DFT results

| Formula | Space group | Functional | Remark | Result | measured |
|---|---|---|---|---|---|
| Ca4GeSe5 | I4 | DFT-HSE06 | - | calculated least direct gap 2.97 eV; calculated band gap with spin-orbit coupling 2.78 eV | - |
| strontium zirconium oxide | C2/m | DFT-HSE06 | - | calculated least direct gap 5.35 eV; calculated band gap with spin-orbit coupling 5.30 eV | - |
| SrAu2O2 | I41/amd | DFT-HSE06 | - | calculated least direct gap 2.22 eV; calculated band gap with spin-orbit coupling 1.71 eV; calculated least direct gap with spin-orbit coupling 1.71 eV | - |
| La4Ga6O15 | Ima2 | DFT-HSE06 | - | calculated least direct gap 4.73 eV; calculated band gap with spin-orbit coupling 4.73 eV | - |
| RbLaTe2O8 | C2/c | DFT-HSE06 | - | calculated least direct gap 4.08 eV; calculated band gap with spin-orbit coupling 4.03 eV; calculated least direct gap with spin-orbit coupling 4.09 eV | - |
| Tl3IrF7 | Cm | DFT-HSE06 | - | calculated least direct gap 1.58 eV | - |
| Ba2CeGeO6 | Fm-3m | DFT-HSE06 | - | calculated least direct gap 3.86 eV; calculated band gap with spin-orbit coupling 3.79 eV | - |
| GaRhS3 | Pnma | DFT-HSE06 | - | calculated least direct gap 2.73 eV; calculated band gap with spin-orbit coupling 2.67 eV | - |
| Rb2In2(Te4O10)(TeO3)2 | P-1 | DFT-r2SCAN | - | calculated least direct gap 3.58 eV; calculated band gap with spin-orbit coupling 3.49 eV | - |
| C10H11NO2S | P-1 | r2SCAN+rVV10 | - | calculated least direct gap 2.83 eV | - |
| SrNiIrO6 | P312 | DFT-HSE06 | - | calculated least direct gap 1.90 eV | - |
| ErBi2O4I | P4/mmm | DFT-HSE06 | 4f levels left out | calculated least direct gap 2.72 eV | - |
| Cs2SeCl4 | I4/mmm | DFT-HSE06 | - | calculated least direct gap 3.48 eV; calculated band gap with spin-orbit coupling 3.44 eV | - |
| FeCr(PO4)2 | P21/m | DFT-HSE06 | - | calculated least direct gap 3.44 eV | - |
| MgPuF6 | Fm-3m | DFT-HSE06 | - | calculated least direct gap 3.87 eV | - |
| LaAl3Br12 | P3121 | r2SCAN+rVV10 | - | calculated least direct gap 3.34 eV | - |
| Nb2P4O15 | P-1 | DFT-HSE06 | - | calculated least direct gap 5.35 eV; calculated band gap with spin-orbit coupling 5.30 eV | - |
| Cs2AcUS4 | P2/m | DFT-HSE06 | - | calculated least direct gap 0.82 eV | - |
| Pb2Rh2O7 | Fd-3m | DFT-HSE06 | - | calculated least direct gap 1.27 eV; calculated band gap with spin-orbit coupling 1.16 eV; calculated least direct gap with spin-orbit coupling 1.26 eV | - |
| FrAuS | Cmcm | DFT-HSE06 | - | calculated least direct gap 2.80 eV; calculated band gap with spin-orbit coupling 2.50 eV; calculated least direct gap with spin-orbit coupling 2.68 eV | - |
| Rb2PdF4 | P4/mmm | DFT-HSE06 | - | calculated least direct gap 3.86 eV; calculated band gap with spin-orbit coupling 3.79 eV | - |
| LaSnF5 | C2/c | DFT-HSE06 | - | calculated least direct gap 5.20 eV; calculated band gap with spin-orbit coupling 5.12 eV; calculated least direct gap with spin-orbit coupling 5.18 eV | - |
| GaGeBr5 | Cc | DFT-HSE06 | - | calculated least direct gap 3.20 eV; calculated band gap with spin-orbit coupling 3.15 eV | - |
| VI2Br | Amm2 | DFT-HSE06 | - | calculated least direct gap 1.81 eV; calculated band gap with spin-orbit coupling 1.62 eV | - |
| Cd2InPaO6 | R3 | DFT-HSE06 | - | calculated least direct gap 3.84 eV; calculated band gap with spin-orbit coupling 3.42 eV; calculated least direct gap with spin-orbit coupling 3.82 eV | - |
| KNOF2 | Pnma | DFT-HSE06 | - | calculated least direct gap 5.14 eV; calculated band gap with spin-orbit coupling 5.10 eV | - |
| KYbMo2O8 | Pbcn | DFT-HSE06 | - | calculated least direct gap 4.39 eV | - |
| HoMoB4 | Pbam | DFT-HSE06 | 4f levels left out | calculated least direct gap 0.63 eV | - |
| NiPdTeO6 | P42nm | r2SCAN+U | - | calculated least direct gap 0.82 eV; calculated band gap with spin-orbit coupling 0.84 eV | - |
| Rb3NiO3 | Cmcm | DFT-HSE06 | - | calculated least direct gap 2.84 eV | - |
| RbZnSnCl5 | C2/c | r2SCAN+rVV10 | - | calculated least direct gap 3.08 eV; calculated band gap with spin-orbit coupling 2.84 eV | - |
| Ca3Mn2O7 | Cmcm | DFT-HSE06 | - | calculated least direct gap 2.69 eV | Ca3Mn2O7 (Cmc21): band gap 1.29 eV (polycrystal, 295 K, diffuse reflectance) |